At the r2SCAN+rVV10 level, CoTl2Br4 (P21/m) shows a mass per unit volume of 5.94 g/cm^3, an energy above the convex hull of competing phases of 3 meV/atom and a cohesive energy of the solid of 3.05 eV/atom. According to r2SCAN+rVV10, PdRb4C16Cl6 (Cm) has a calculated band gap of 0.00 eV. According to r2SCAN+rVV10, rhombohedral Bi2Te3 (R-3m) has a cell volume per atom of 35.1 Å3/atom. When Bi2Te3 (R-3m) is measured, the volume is 33.95 Å³/atom (diffraction). According to DFT (LDA), Sn2Ba (I41/amd) has an E_form of -0.59 eV/atom. At the DFT (r2SCAN) level, MoO2(OH)2 (Fmm2) shows a magnetization M of 0.00 μB per atom. At the DFT (r2SCAN) level, GaCo2Y6 (Immm) shows a calculated band gap of 0.00 eV. According to hybrid DFT (HSE06), VTl2NaS4 (I-42m) has a calculated smallest valence-to-conduction band separation at the same k-point of 2.51 eV. At the DFT (r2SCAN) level, Co2GeSi2 (P-3m1) shows an E_form of -0.18 eV/atom. At the DFT (r2SCAN) level, KMgBr3 (Pm) shows an E_form of -1.77 eV/atom. At the r2SCAN+rVV10 level, CaScIrO6 (P21) shows an E_form of -2.11 eV/atom. According to DFT (PBEsol), Mo2RuSe4 (P-1) has a calculated band gap of 0.34 eV. In the lab, Mo2RuSe4 (Chevrel phase, R-3) shows a band gap of 1.3 eV. At the r2SCAN+rVV10 level, SnCu2Tl2S4 (Ibam) shows a cell volume per atom of 22.4 Å3/atom. Measurements on it find a volume of 22.58 Å³/atom (175 K, diffraction). According to r2SCAN+U+rVV10, FeMg2Tl4Cl11 (Amm2) has a largest atomic magnetic moment of 3.89 μB, a magnetization of 0.00 T and an energetic preference for ferromagnetism over the lowest-lying alternative ordering of -182.3 meV per magnetic atom. According to DFT (PBE), BaTlCsTe3 (Cmcm) has a cell volume per atom of 47.7 Å3/atom. According to DFT (r2SCAN), AlNiTa (F-43m) has a magnetization M of 0.00 μB per atom. According to DFT (r2SCAN), Ni2Y12Lu3 (I4/mmm) has a cell volume per atom of 29.5 Å3/atom.